First-principles data

Within r2SCAN, diamond cubic Sn (-0.8% uniaxial strain along [001]) is found to have a cell volume per atom of 35.3 Å³/atom. In experiments on unstrained Sn (Fd-3m), the volume is 34.19 Å³/atom (diffraction).
Within HSE06, BaAgSeF in #129 (+3% uniaxial strain along [100]) is found to have a cell volume per atom of 22.9 Å³/atom.
Within optB86b-vdW, beta-NaN3 is found to have a cell volume per atom of 14.4 Å³/atom.
Ge3S2Se in #63 was studied in r2SCAN+rVV10, where its cell volume per atom equals 20.9 Å³/atom.
Within HSE06, La3CoSn in #221 (+0.8% biaxial strain in the (111) plane) is found to have a cell volume per atom of 29.7 Å³/atom.
Within r2SCAN, TiCrRu5Ir in #38 (at 16 GPa) is found to have a cell volume per atom of 13.0 Å³/atom.
Sr8RuIr3 in #221 (+2% uniaxial strain along [111]) was studied in HSE06, where its cell volume per atom equals 31.8 Å³/atom.
Within PBEsol, SrCa2Zn2Ga2 in #166 is found to have a cell volume per atom of 24.8 Å³/atom.
Within r2SCAN, Sc2AlInO6 in #14 is found to have a cell volume per atom of 10.6 Å³/atom.
Within SevenNet-0 (machine-learned potential), RbReCl6 in #148 is found to have a cell volume per atom of 30.3 Å³/atom.
ZrNbN2 in Pmma was studied in SevenNet-0 (machine-learned potential), where its cell volume per atom equals 11.6 Å³/atom.
Ba2LaAsO6 in #12 was studied in r2SCAN+D3(BJ)-ATM, where its cell volume per atom equals 14.8 Å³/atom.
KNaBa2Br6 in #146 was studied in r2SCAN, where its cell volume per atom equals 39.5 Å³/atom.
Within MS-B86bl, Cd3ZnO4 in #215 is found to have a cell volume per atom of 15.7 Å³/atom.
Within PET-OMat-S (machine-learned potential), TaFeRu2 in P4/mmm is found to have a cell volume per atom of 14.2 Å³/atom.
Within SevenNet-0 (machine-learned potential), Ta2V3 in #69 is found to have a cell volume per atom of 15.4 Å³/atom.